Computed values

ordered Ge1.5Si1.5N4 in Cc, monoclinic, neutral Si_Ge (site 1 of 3), 28-atom cell by DFT (PBE) => average nearest-neighbor outward relaxation at the defect site -0.084 Å, maximum host-atom displacement 0.098 Å
NbGe2 in P3212, trigonal, neutral V_Ge, 27-atom cell, Ge-rich by DFT (PBEsol) => defect formation enthalpy ΔHf 1.94 eV
(001)-oriented perovskite ZrBaS3 surface in Pnma, orthorhombic, 3.5 Å film by HSE06@PBE => computed bandgap 1.90 eV; vs experimental value: bulk ZrBaS3 (Pnma): band gap = 1.94 eV (powder)
ordered WS1.5Se0.5 in P3m1, trigonal by DFT-LDA => computed max. energy gap near EF 0.764 eV, computed E_LUMO − E_HOMO 0.764 eV
MgGe2O5 in P-1, triclinic by MACE-MPA-0 (machine-learned potential) => bulk modulus B0 138 GPa
(010)-oriented M'-TaYO4 surface, 16.6 Å film by DFT (PBEsol) => E_vac − E_CBM 3.42 eV
Sc2CaCO2 in I4/mmm, tetragonal by SevenNet-0 (machine-learned potential) => bulk modulus B0 116 GPa
ferroelectric LiNbO3 in R3c by DFT (PBE) => computed minimum direct energy gap 3.583 eV; vs experimental value: smallest direct gap = 3.9 eV (single crystal, 298 K, direct transition)
(11-20)-oriented ordered Sc0.5Al0.5N surface in P3m1, trigonal, 8.4 Å film by PET-OMAD-S (machine-learned potential) => surface formation energy 1.52 J/m2
(001)-oriented MnMg2B6 surface in C2/m, monoclinic, 12.4 Å film by PET-OMat-S (machine-learned potential) => surface formation energy 1.80 J/m2
Na3AsSe3 in P213, cubic, Si_As, 1 in 4 by AM05 (remark: doubtful: it includes the strain energy of another functional's geometry) => substitutional energy 0.07 eV
(010)-oriented FeB-type NiY surface in Pnma, orthorhombic, 8.2 Å film by DFT (r2SCAN) => E_vac − EF 3.38 eV